Calculated properties

Sc2Al3B3N8 (#6) | MACE-MPA-0 (machine-learned potential) | average volume per atom 9.5 Å³ per atom
Ti4CN (#119), +0.5% (001) biaxial strain | PET-MAD-S 1.6 (machine-learned potential) | average volume per atom 13.0 Å³ per atom
BaSrBi (I4/mmm), +1% biaxial strain in the (001) plane | SevenNet-0 (machine-learned potential) | average volume per atom 43.8 Å³ per atom
SbAlP2 (#115) | DFT (PBEsol) | average volume per atom 24.4 Å³ per atom
Cr2Nb2C3Si (#156), +0.5% (0001) biaxial strain | PET-OMat-S (machine-learned potential) | average volume per atom 11.3 Å³ per atom
strontium titanium niobium oxide (Sr2TiNbO6) (#123) | DFT (PBE) | average volume per atom 12.9 Å³ per atom
gamma''-Ni3Nb (#139) | DFT (PBE) | average volume per atom 12.4 Å³ per atom [lab value: volume 12.14 Å³/atom (diffraction)]
fluorite-type PtGa2 (Fm-3m) | DFT (PBEsol) | average volume per atom 17.4 Å³ per atom [lab value: volume 17.21 Å³/atom (diffraction)]
ScSbSeTe2 (R3m) | PBE+D3(BJ) | average volume per atom 27.7 Å³ per atom
tantalum bismuth vanadium oxide (TaBiV2O10) (#6) | DFT-LDA | average volume per atom 13.3 Å³ per atom
tantalum niobium selenide (TaNbSe5) (#107) | SevenNet-0 (machine-learned potential) | average volume per atom 40.7 Å³ per atom
ZrSi3C2Ge2 (#156) | DFT-LDA | average volume per atom 14.8 Å³ per atom
La-Pd compound LaPd5 (#191) | PET-OMAD-S (machine-learned potential) | average volume per atom 18.2 Å³ per atom [lab value: volume 17.97 Å³/atom (diffraction)]
In2GaP2Bi (#156), -0.5% (0001) biaxial strain | r2SCAN meta-GGA | average volume per atom 27.4 Å³ per atom
TiSi2TaC4 (P3m1), -1.6% biaxial strain in the (11-20) plane | PET-OMAD-S (machine-learned potential) | average volume per atom 11.7 Å³ per atom
tantalum iron boride (Ta3Fe5B2) (#127) | DFT (PBE) | average volume per atom 11.4 Å³ per atom